Simulation summary

Calculations on Ag3Zn3CdSn (Pmm2) with LDA yield a density of electronic states g(E) within roughly 0.4 eV on either side of the Fermi level of 0.291 states/eV per atom.

Calculations on Ta5NbC6 (Pmmm) with PW91 yield a density of electronic states g(E) within roughly 0.4 eV on either side of the Fermi level of 0.314 states/eV per atom.

With optB88-vdW, we obtain for Co (Fm-3m) a density of electronic states g(E) within roughly 0.4 eV on either side of the Fermi level of 1.187 states/eV per atom, a spin polarization P close to the Fermi level of -62.50 %, a GH of 96.14 GPa, an aggregate Young's modulus Y (VRH) of 251.1 GPa, a stiffness matrix element C11 of 288.9 GPa and a stiffness matrix element C12 of 179.3 GPa. When it is measured, the Young's modulus is 199.7 GPa (β (fcc), 298 K), the C11 is 225 GPa (298 K) and the C12 is 160 GPa (298 K). When Co (hcp, P63/mmc) is measured, the shear modulus is 75.8 GPa.

With GGA-PBE, we obtain for a neutral Ti vacancy (V_Ti) (3-fold site) in Ti3Ta3Al2C4 (P-3m1) (48-atom cell) a density of electronic states g(E) within roughly 0.4 eV on either side of the Fermi level of 0.355 states/eV per atom.

Calculations on neutral Fe on the Sb site (Fe_Sb) in FeSb2 (I4/mcm) (24-atom cell) with GGA-PBEsol yield a density of electronic states g(E) within roughly 0.4 eV on either side of the Fermi level of 0.840 states/eV per atom, a spin polarization P close to the Fermi level of -9.67 %, a net magnetic moment of the simulation cell (spin only) of 3.401 μ_B and a maximum atom-resolved spin moment of 2.899 μ_B.

Calculations on RbTiPBr2 (P-6m2) with r²SCAN yield a density of electronic states g(E) within roughly 0.4 eV on either side of the Fermi level of 0.267 states/eV per atom.

Calculations on Cu-site Au (Au_Cu) in CuSnO2 (P4mm) (1 in 8) with optB88-vdW (remark: doubtful) yield a density of electronic states g(E) within roughly 0.4 eV on either side of the Fermi level of 0.326 states/eV per atom.

With r²SCAN, we obtain for WPdSi (P-62m) a density of electronic states g(E) within roughly 0.4 eV on either side of the Fermi level of 0.581 states/eV per atom.

Calculations on NbWSe2S2 (P3m1) with GGA-PBE yield a density of electronic states g(E) within roughly 0.4 eV on either side of the Fermi level of 0.382 states/eV per atom.

With r²SCAN, we obtain for A15 Nb3Al (Pm-3n) a density of electronic states g(E) within roughly 0.4 eV on either side of the Fermi level of 1.229 states/eV per atom.

Calculations on MnSb4 (P-1) with GGA-PBEsol yield a density of electronic states g(E) within roughly 0.4 eV on either side of the Fermi level of 0.617 states/eV per atom, a spin polarization P close to the Fermi level of -29.04 % and a maximum atom-resolved spin moment of 2.321 μ_B.

Calculations on Sn substituting for Al in CoNi3Al4 (Im-3m) (1 in 16) with GGA-PBEsol yield a density of electronic states g(E) within roughly 0.4 eV on either side of the Fermi level of 0.545 states/eV per atom, a spin polarization P close to the Fermi level of -9.08 % and a maximum atom-resolved spin moment of 0.403 μ_B.